Simulation summary

Compound & Space group & Theory & Remark & Result & measured \\
\hline
Cs24SrPr7O24 & Cm & r²SCAN0 & 4f moments left out; the magnetic order is undecided & maximum atomic magnetic moment μ_max 0.50 μ_B; μ0M 0.01 T & - \\
MoSi15(CN2)8N16 & P1 & r2SCAN meta-GGA & the magnetic order is undecided & maximum atomic magnetic moment μ_max 0.94 μ_B; μ0M 0.03 T; lowest energy among non-FM spin configurations, referenced to FM 0.0 meV per magnetic atom & - \\
Tm3Co2Si3 & Cmcm, orthorhombic & r2SCAN meta-GGA & 4f moments left out & maximum atomic magnetic moment μ_max 1.05 μ_B; μ0M 0.00 T; magnitude of the spin polarization at the Fermi level 0.00 %; lowest energy among non-FM spin configurations, referenced to FM -5 meV per magnetic atom & - \\
HfVO4 & C2/m & HSE06 hybrid DFT & the magnetic order is undecided & maximum atomic magnetic moment μ_max 0.72 μ_B; μ0M 0.00 T; lowest energy among non-FM spin configurations, referenced to FM 0.0 meV per magnetic atom & - \\
CuGa15Si16O48 & Cm & r2SCAN meta-GGA & - & maximum atomic magnetic moment μ_max 0.74 μ_B; μ0M 0.03 T & - \\
ilmenite-type manganese metagermanate & - & r²SCAN+U & - & maximum atomic magnetic moment μ_max 4.16 μ_B; μ0M 0.00 T; lowest energy among non-FM spin configurations, referenced to FM -41 meV per magnetic atom & ordered moment 4.6 μB (for Mn, 4.2 K, time-of-flight neutron powder diffraction) \\
Ba3Cr2O8 & R-3m & r²SCAN+rVV10 & the magnetic order is undecided & maximum atomic magnetic moment μ_max 0.74 μ_B; μ0M 0.00 T & - \\
U8NbSb8Te7 & I4mm, tetragonal & r²SCAN+rVV10 & the magnetic order is undecided & maximum atomic magnetic moment μ_max 2.77 μ_B; μ0M 0.35 T; magnitude of the spin polarization at the Fermi level 58 %; lowest energy among non-FM spin configurations, referenced to FM -3 meV per magnetic atom & - \\
TiFeAl & Amm2 & r2SCAN meta-GGA & - & maximum atomic magnetic moment μ_max 2.45 μ_B; μ0M 0.29 T; magnitude of the spin polarization at the Fermi level 2 % & - \\
Ti2VIn & P4/mmm, tetragonal & r²SCAN+rVV10 & - & maximum atomic magnetic moment μ_max 1.50 μ_B; μ0M 0.00 T; magnitude of the spin polarization at the Fermi level 0.00 %; lowest energy among non-FM spin configurations, referenced to FM -20 meV per magnetic atom & - \\
Sr23SnNb4O32 & Cm, monoclinic & r2SCAN meta-GGA & - & maximum atomic magnetic moment μ_max 0.42 μ_B; μ0M 0.00 T; lowest energy among non-FM spin configurations, referenced to FM -6 meV per magnetic atom & - \\
V3Mn2Ru & P4/mmm, tetragonal & r2SCAN meta-GGA & - & maximum atomic magnetic moment μ_max 2.79 μ_B; μ0M 0.01 T; magnitude of the spin polarization at the Fermi level 5 % & - \\
In11TiW12O48 & Cmmm, orthorhombic & HSE06 hybrid DFT & the magnetic order is undecided & maximum atomic magnetic moment μ_max 0.62 μ_B; μ0M 0.01 T; lowest energy among non-FM spin configurations, referenced to FM -1 meV per magnetic atom & - \\
orthorhombic copper germanate & - & r²SCAN+U+rVV10 & - & maximum atomic magnetic moment μ_max 0.73 μ_B; μ0M 0.00 T; lowest energy among non-FM spin configurations, referenced to FM -14 meV per magnetic atom & - \\
FePd8 & I4/mmm, tetragonal & r2SCAN meta-GGA & - & maximum atomic magnetic moment μ_max 3.60 μ_B; μ0M 0.56 T; magnitude of the spin polarization at the Fermi level 65 %; lowest energy among non-FM spin configurations, referenced to FM 110 meV per magnetic atom & - \\
Sc3TiO6 & R-3, rhombohedral & r²SCAN+rVV10 & the magnetic order is undecided & maximum atomic magnetic moment μ_max 0.66 μ_B; μ0M 0.10 T; lowest energy among non-FM spin configurations, referenced to FM 0.0 meV per magnetic atom & - \\